Computed values

Task: estimate the r²SCAN result for Ta2NbCN2 [Pm].
Answer: mean atomic volume 11.7 Å³/atom

Experiment gives unstrained NbN (P-6m2) a volume of 10.44 Å³/atom (diffraction).
Task: estimate the GGA-PBE result for WC-type niobium(III) nitride ((0001) in-plane biaxial strain of -2.4%).
Answer: mean atomic volume 10.5 Å³/atom

When unstrained AlSb (F-43m) is measured, the highest zone-centre phonon is 319 cm⁻¹ (infrared reststrahlen reflectivity).
Q: What does GGA-PBE give for zinc-blende aluminium antimonide (-3.6% (001) biaxial strain, out-of-plane dimension fixed) (remark: without LO-TO splitting)?
A: The highest optical phonon frequency at Γ is 334 cm-1.

Q: What does GGA-PBE give for Hf4WN5 [No. 139]?
A: The ΔHf is -1.37 eV atom⁻¹.

Task: estimate the MACE-MPA-0 (machine-learned potential) result for Sr4RhSbO8 [No. 12] (remark: without LO-TO splitting).
Answer: highest optical phonon frequency at Γ 669 cm-1

Task: estimate the GGA-PBE result for PbSi2 [No. 12] ((001) in-plane biaxial strain of +1.6%).
Answer: longest center-to-vertex distance in the Pb coordination polyhedron 3.018 angstrom and strain along the (001) plane normal -1.130 %

Task: estimate the GGA-PBE result for Mg2CdZnSe4 [No. 6].
Answer: directionally averaged hole effective mass (harmonic mean) 0.384 mₑ, G_VRH 17.24 GPa and polycrystalline Young's modulus (Hill) 46.09 GPa

Measurements on unstrained CoF2 (P42/mnm) find an ordered moment of 2.57 μB (for Co, at a low temperature).
Q: What does PBEsol+U give for cobaltous fluoride [No. 136] ((001) in-plane biaxial strain of -1.2%)?
A: The largest local magnetic moment (spin contribution) is 2.742 μ_B, the strain energy is 1.583 meV atom⁻¹ and the mean biaxial stress (tension positive) is -1.847 GPa.

In experiments on unstrained Ta2O5 (Amm2), the band gap is 4.0 eV (powder, diffuse reflectance).
Q: What does GW (G0W0 from PBE) give for ditantalum pentoxide [No. 65] (+3% uniaxial deformation along [100])?
A: The calculated minimum direct band gap is 3.845 eV.

Q: What does PET-MAD-S 1.6+D3(BJ) (machine-learned potential) give for SiPCl [No. 1]?
A: The mean atomic volume is 26.0 Å³/atom.

When MgAl2O4 (Fd-3m) is measured, the volume is 9.42 Å³/atom (diffraction).
Task: estimate the LDA result for MgAl2O4 spinel [Fd-3m].
Answer: mean atomic volume 9.3 Å³/atom

Task: estimate the PET-OMAD-S (machine-learned potential) result for Nb3Mo3PtAl [R3].
Answer: ΔHf -0.29 eV atom⁻¹

Task: estimate the GGA-PBEsol result for BaSc2HfO6 [No. 121] (keeping the BaAl2HfO6 lattice).
Answer: directionally averaged hole effective mass (harmonic mean) 1.061 mₑ

Task: estimate the HSE06@PBE result for Y2InGaO6 [No. 187].
Answer: calculated Eg 3.93 eV

Experimentally, AlN (P63mc) at ambient pressure has a volume of 10.43 Å³/atom (diffraction).
Q: What does PW91 give for wurtzite AlN [P63mc] (at 3 GPa)?
A: The mean atomic volume is 10.5 Å³/atom.

Q: What does GGA-PBE give for monoclinic hafnium(IV) oxide (+1% uniaxial deformation along [010])?
A: The average strain perpendicular to the loading direction is -0.395 %.